NbGe2 [P6422] was studied in HSE06, where its theoretical band gap Eg equals 0.0 eV. Experiment gives NbGe2 (P6422) a band gap of 0 eV (a metal, no gap).
Within r²SCAN, the (110) surface of LaAgInGa [F-43m] (7.5 Å film) is found to have an average nearest-neighbor distance of 3.033 Å, a distance between the top and bottom atomic planes of the slab of 5.885 Å and a separation of the closest pair of atoms of 3.002 Å.
Within PBEsol, Sc3MoN4 [P2/c] is found to have an electronic density of states near the Fermi level (within about 0.4 eV) of 0.205 states/eV per atom.
Within HSE06, lead on the bismuth site (Pb(Bi)) in Bi₂Sb₂Te₃ [R3̄m] (substitution level 1/8) is found to have a theoretical electronic gap between occupied and empty levels of 0.000 eV.
Br substituting for Se (next to 1 La, 3 Na and 2 Y) in Na2LaYSe4 [P2/m] (1 in 16) was studied in r2SCAN+D3(BJ), where its theoretical width of the largest electronic gap close to EF equals 2.329 eV and its theoretical electronic gap between occupied and empty levels equals 0.000 eV.
Within LDA, TiNiCu₂ [P4/nmm] (remark: doubtful: it includes the strain energy of another functional's geometry) is found to have an enthalpy of formation of -0.2 eV atom⁻¹.
the Sc₃Cu(0 0 1) surface [Pnma] (9.0 Å slab) was studied in r²SCAN, where its WF equals 3.8 eV.
Within TASK, Si substituting for Sb in Ca3NSb [P63/mmc] (1 in 6) (remark: doubtful) is found to have a net spin magnetization integrated over the cell of 0.111 μ_B and a maximum site-projected spin moment of 0.016 μ_B.
Within HSE06, the Pd₅Au₂Zn₂(0 1 0) surface [C2/m] (6.0 Å slab) is found to have a theoretical band gap Eg of 0.0 eV.
Lithium on the magnesium site (Li(Mg)) (site 2 of 2) in Mg₂Cd₄SeTe₅ [Pmm2] (substitution level 1/4) was studied in r²SCAN, where its unit-cell parameter a equals 4.537 Å, its unit-cell parameter b equals 4.535 Å, its lattice parameter c equals 19.44 Å, its average nearest-neighbor distance at the 4-coordinate dopant site equals 2.738 Å and its volumetric strain based on volume per atom equals -0.872 %.
A (100) film of Sc6CN2 (about 14 Å thick (on the ordered crystal's own axes), with Al for the outermost Sc) was studied in r²SCAN, where its WF equals 4.1 eV.
Within PBEsol+D3, the MgGa₂GeN₄(1 0 0) surface [I4̄2m] (11.4 Å slab) is found to have an E_vac − E_CBM of 5.6 eV.
the BaCuGe₃(1 0 0) surface [I4mm] (9.0 Å slab) was studied in r²SCAN, where its average nearest-neighbor distance equals 2.666 Å, its distance between the top and bottom atomic planes of the slab equals 7.002 Å and its separation of the closest pair of atoms equals 2.381 Å.
Within DD-r2SCANH, ZnSnO₃ [R32] is found to have a theoretical width of the largest electronic gap close to EF of 4.118 eV and a theoretical electronic gap between occupied and empty levels of 4.118 eV. When ZnSnO3 (R-3) is measured, the band gap is 3.7 eV (powder, optical absorption).
The (110) surface of CaAgGa4 [C2/m] (5.1 Å film) was studied in r²SCAN, where its WF equals 3.7 eV.
Within PBEsol, the GaAl₄P₄As(1 0 0) surface [Imm2] (5.8 Å slab) is found to have a theoretical band gap Eg of 0.3 eV.